Simulation summary

| crystal | space group | system | observed | method | result |
|---|---|---|---|---|---|
| Rh₆Mn₂B | Fm3̄m | neutral Bᵢ defect, 36-atom cell | - | PBEsol | near-Fermi-level density of states (DOS, window half-width ≈ 0.4 eV) 0.965 states/eV per atom; spin polarization P close to the Fermi level 43.70 % |
| L12 Ni3Fe | Pm-3m | - | ordered moment 2.97 μB (for Fe, neutron diffraction) | WC | near-Fermi-level density of states (DOS, window half-width ≈ 0.4 eV) 0.871 states/eV per atom; spin polarization P close to the Fermi level -57.72 %; maximum atom-resolved spin moment 2.840 Bohr magnetons |
| Sn₂ZnFeO₆ | R3 | neutral V_Fe defect, 40-atom cell | - | r2SCAN | near-Fermi-level density of states (DOS, window half-width ≈ 0.4 eV) 0.130 states/eV per atom; spin polarization P close to the Fermi level -98.38 %; total spin moment m_s of the cell 14 Bohr magnetons; maximum atom-resolved spin moment 3.875 Bohr magnetons |
| Ga₂Cu₄TiSc | P4/mmm | - | - | PBEsol | near-Fermi-level density of states (DOS, window half-width ≈ 0.4 eV) 0.626 states/eV per atom; spin polarization P close to the Fermi level 13.32 %; maximum atom-resolved spin moment 0.288 Bohr magnetons |
| VO₂ | C2/m | - | - | LDA | near-Fermi-level density of states (DOS, window half-width ≈ 0.4 eV) 0.530 states/eV per atom; spin polarization P close to the Fermi level 73.17 %; maximum atom-resolved spin moment 1.458 Bohr magnetons |
| Al₄Ni₂Co | C2/m | - | - | PBEsol | near-Fermi-level density of states (DOS, window half-width ≈ 0.4 eV) 0.284 states/eV per atom |
| Zn₂EuSb₂ | P3̄m1 | under -2% of biaxial strain in the (0001) plane (on the ordered crystal's own axes) | - | r2SCAN | near-Fermi-level density of states (DOS, window half-width ≈ 0.4 eV) 0.642 states/eV per atom; spin polarization P close to the Fermi level 94.91 %; maximum atom-resolved spin moment 6.896 Bohr magnetons |
| RhPdBaGe₂ | I4̄m2 | Ag_Pd defect, 1 in 5 | - | SG4 | near-Fermi-level density of states (DOS, window half-width ≈ 0.4 eV) 0.645 states/eV per atom |
| Ba2Ti2O5 | P4/mmm | neutral Ti vacancy, 36-atom cell | - | r2SCAN | near-Fermi-level density of states (DOS, window half-width ≈ 0.4 eV) 0.319 states/eV per atom |
| Zr₅BN₄ | I4/m | - | - | PBEsol | near-Fermi-level density of states (DOS, window half-width ≈ 0.4 eV) 0.281 states/eV per atom |
| AlB2-type VB2 | P6/mmm | N substituting for B, 1 in 16 | - | N12 | near-Fermi-level density of states (DOS, window half-width ≈ 0.4 eV) 0.545 states/eV per atom |
| InSc₃C | R3̄m | P_C defect, 1 in 7 | - | HSE06 | near-Fermi-level density of states (DOS, window half-width ≈ 0.4 eV) 0.197 states/eV per atom |